{"formula": "Pd2Ni6Ge7Si", "sg": "Pm, No. 6", "case": "biaxially strained by -0.5% in the (001) plane", "xc": "DFT-PBEsol", "calculated band gap [eV]": 0.0}
{"formula": "PdNiSi2 (palladium nickel silicide)", "sg": "Pmn2_1, No. 31", "xc": "SevenNet-0 (machine-learned potential)", "remark": "doubtful: it relaxed to a cell whose proportions differ from the given one's by over 8%; without LO-TO splitting", "top zone-centre optical mode [cm^-1]": 372}
{"formula": "WTiO4 (tungsten titanium oxide)", "sg": "Cmmm, No. 65", "case": "+3.6% shear deformation between [100] and [010]", "xc": "DFT-PBE", "D(E) averaged from about 0.2 eV below to about 0.2 eV above E_F [states/eV per atom]": 0.629, "energy relative to the unstrained structure [meV/atom]": 2.181, "τ [GPa]": 1.770}
{"formula": "ZrTi6PtSi8 (zirconium titanium platinum silicide)", "sg": "Pm, No. 6", "case": "uniaxial [001] strain of +0.75%", "xc": "DFT-PBEsol", "mean atomic volume [A^3/atom]": 15}
{"formula": "CoNi3Si8 (cobalt nickel silicide)", "sg": "C2/m, No. 12", "case": "+1.5% biaxial strain in (010), no Poisson relaxation", "xc": "GFN1-xTB (tight binding)", "energy relative to the unstrained structure [meV/atom]": 4.751, "mean biaxial stress (tension positive) [GPa]": 3.110}
{"formula": "rock-salt GaP", "sg": "Fm-3m", "xc": "PET-OMAD-S (machine-learned potential)", "incompressibility [GPa]": 84, "measured": "GaP (F-43m): bulk modulus 88.7 GPa"}
{"formula": "PtRuNi2Si4 (platinum ruthenium nickel silicide)", "sg": "Pm, No. 6", "xc": "DFT-PBEsol", "D(E) averaged from about 0.2 eV below to about 0.2 eV above E_F [states/eV per atom]": 0.334}
{"formula": "La2TiN2S2", "sg": "P-6m2", "xc": "DFT-PBEsol", "remark": "doubtful: it includes the strain energy of another functional's geometry", "formation energy per atom [eV/atom]": -1.4}
{"formula": "MnFe2CoNi8", "sg": "C2/m", "case": "+2% uniaxial strain along [100], other dimensions held", "xc": "MEAM (force field)", "energy relative to the unstrained structure [meV/atom]": 4.117, "σ_uniaxial (tensile > 0) [GPa]": 5.699}
{"formula": "PbSrRu2O6 (lead strontium ruthenium oxide)", "sg": "Imm2, No. 44", "xc": "DFT (r2SCAN)", "remark": "doubtful: it includes the strain energy of another functional's geometry", "formation energy per atom [eV/atom]": -1.6}
{"formula": "AlTaO4", "sg": "Cmmm", "case": "+1% biaxial strain in the (100) plane", "xc": "DFT-PBE", "mean atomic volume [A^3/atom]": 11, "measured": "unstrained AlTaO4 (C2/m): volume 11.73 Å³/atom (diffraction)"}
{"formula": "TlAlPAs", "sg": "Pmm2, No. 25", "xc": "PET-OMat-S (machine-learned potential)", "polycrystalline shear modulus in the Voigt-Reuss-Hill approximation [GPa]": 29.48, "VRH-averaged elastic modulus E [GPa]": 75.44, "polycrystalline Poisson's ratio ν (Hill average)": 0.279, "longitudinal sound velocity v_l (polycrystalline) [km/s]": 4.206, "aggregate shear-wave velocity V_S [km/s]": 2.327, "Debye temperature derived from elastic moduli [K]": 261.5}